Calculated properties

cubic lead fluoride; DFT-PBEsol; volume 17.0 Å³/atom [expt.: volume = 18.02 Å³/atom (diffraction)]
CoRhNiAl3 (P3m1, trigonal), in the unit cell of IrRhNiAl3; DFT-PBE; density of states within about 0.2 eV of the Fermi level 0.598 states/eV per atom; spin polarisation near the Fermi level -1.57 %; largest spin moment on one atom 0.528 μB
boron nitride, nanosheet, -1.5% in-plane biaxial strain; HSE06@PBE; ionization potential 6.56 eV
Co (Fd-3m); DFT-PBEsol; density of states within about 0.2 eV of the Fermi level 1.172 states/eV per atom; spin polarisation near the Fermi level -70.71 %; largest spin moment on one atom 1.820 μB [expt.: Co (P63/mmc): ordered moment = 1.71 μB (powder, for Co)]
ordered Cd0.5Hg0.5Te (P-4m2, tetragonal), (100) biaxial strain, ε = -1%; SevenNet-0+D3(BJ) (machine-learned potential); volume 34.8 Å³/atom
ordered Ta0.5Nb0.5VO5 (P4, tetragonal); DFT-PBE (remark: doubtful: it includes the strain energy of another functional's geometry); formation energy -2.56 eV/atom
CuAu-ordered GaAlAs2 (P-4m2), +1% biaxial strain in the (001) plane; DFT-PBEsol; lowest optical phonon at the zone centre (negative if imaginary) 82.52 cm⁻¹
zinc tin nitride (R3m, rhombohedral); PET-MAD-S 1.6 (machine-learned potential) (remark: without LO-TO splitting); highest zone-center phonon 659 cm-1
Hf2VCN2 (Imm2, orthorhombic), -4.5% biaxial strain parallel to (010), zero out-of-plane strain; DFT-PBEsol (remark: not the ground state; doubtful); density of states within about 0.2 eV of the Fermi level 0.446 states/eV per atom; energy relative to the unstrained cell 110.8 meV/atom; mean in-plane stress, positive in tension -41.50 GPa
Sn4ZnSe5 (I4/mmm, tetragonal), at a pressure of 3 GPa; DFT-PBEsol; lattice constant a 4.093 Å; lattice constant c 28.45 Å; density 6.515 g/cm³; mean distance to the nearest neighbour 2.732 Å; shortest distance from Se to its first shell of neighbours 2.550 Å; longest distance from Se to its first shell of neighbours 2.972 Å
ZrPtGe (F-43m); PET-MAD-S 1.6+D3(BJ) (machine-learned potential); bulk modulus 150 GPa
ordered SnS0.5SeTe0.5 (P3m1, trigonal), (0001) biaxial strain, ε = +2%; PBEsol+D3(BJ); density of states within about 0.2 eV of the Fermi level 0.226 states/eV per atom
ordered CuCl0.5Br0.5 (P3m1, trigonal), (0001) biaxial strain, ε = +1.6%; DFT-PBE; hole mass (harmonic mean over directions) 0.633 m_e; energy relative to the unstrained cell 2.046 meV/atom; mean in-plane stress, positive in tension 1.037 GPa
MgSbSe3 (R-3, rhombohedral); PBE+D3(BJ); electron effective mass 0.50 m_e
wurtzite zinc oxide (P63mc, hexagonal); PW91; electron effective mass 0.16 m_e [expt.: electron mass = 0.28 m_e (wurtzite, isotropic)]
Pb2HfZrO6 (P4/mmm), on the lattice of Pb2HfTiO6; DFT-PBEsol; calculated smallest direct gap 2.275 eV
Fe4CoPt5 (P4/mmm, tetragonal), -2.25% uniaxial deformation along [100]; PET-OMat-S (machine-learned potential); energy relative to the unstrained cell 9.622 meV/atom; uniaxial stress, positive in tension -11.03 GPa
zinc metasilicate (C2/m, monoclinic), (010) biaxial strain, ε = -1.6%; rigid-ion Morse (force field) (remark: doubtful: it relaxed to a cell whose proportions differ from the given one's by over 8%); energy relative to the unstrained cell 3.293 meV/atom; mean in-plane stress, positive in tension -2.938 GPa
Pb2SnTiO6 (Amm2, orthorhombic); DFT-PBEsol; volume 13.1 Å³/atom
MoSTe (P3m1, trigonal); PBE+D3(BJ); density of states within about 0.4 eV of the Fermi level 0.114 states/eV per atom
SbGaNAs (Pm); r²SCAN+D3(BJ); calculated band gap 0.00 eV
Ni3Fe (R-3m, rhombohedral); DFT-r2SCAN; density of states within about 0.2 eV of the Fermi level 0.916 states/eV per atom; mean Fermi velocity 3.489 10⁵ m/s; spin polarisation near the Fermi level -70.02 %; largest spin moment on one atom 2.788 μB [expt.: Fe0.25Ni0.75 (Pm-3m): ordered moment = 3.1 μB (single crystal, for Fe, 300 K, atomically ordered, neutron scattering)]
Ba2SnTiO6 (P4mm, tetragonal), +3% [001]/[100] shear strain; SevenNet-0 (machine-learned potential); energy relative to the unstrained cell 3.481 meV/atom; shear stress 2.650 GPa
AgInSn (I4mm, tetragonal); LDA (VWN) (remark: doubtful); density of states within about 0.2 eV of the Fermi level 0.466 states/eV per atom; mean Fermi velocity 10.51 10⁵ m/s
Hf3ZrTiN5 (Imm2), +1.5% biaxial strain in the (001) plane, other dimensions held; SevenNet-l3i5 (machine-learned potential); energy relative to the unstrained cell 9.540 meV/atom; mean in-plane stress, positive in tension 8.658 GPa
rock salt tin selenide (Fm-3m, cubic); DFT-r2SCAN; bulk modulus 54 GPa [expt.: SnSe (Pnma): bulk modulus = 31 GPa (isothermal)]
ordered In0.25Ga0.25Al0.5N (P-42m, tetragonal); DFT-r2SCAN; volume 11.9 Å³/atom
Sr2NbTiO6 (P4/mmm, tetragonal); LAK; calculated band gap 0.00 eV
ordered Sn0.25Si0.75 (R3m, rhombohedral); GFN1-xTB (tight binding); volume 24.1 Å³/atom
α-zirconium (P63/mmc, hexagonal); DFT-r2SCAN; density of states within about 0.2 eV of the Fermi level 0.843 states/eV per atom; mean Fermi velocity 3.790 10⁵ m/s
CuGaCr2Se6 (R3), -0.5% uniaxial strain along [0001]; DFT-PBEsol; lattice constant a 6.359 Å; lattice constant c 16.46 Å; density 6.146 g/cm³; mean distance to the nearest neighbour 2.415 Å; shortest distance from Cr to its first shell of neighbours 2.426 Å; longest distance from Cr to its first shell of neighbours 2.514 Å
SrGaSb (R3), on the lattice of SrSiSb; DFT-PBEsol; mean distance to the nearest neighbour 2.793 Å; mean distance from the Ga site to its 3 nearest neighbours 2.590 Å